DFT results

crystal & functional & mean atomic volume [Å^3/atom] & lab value \\
\hline
alpha-RhBi2 & r²SCAN+D3(BJ)-ATM & 24.5 & volume 24.14 Å³/atom (diffraction) \\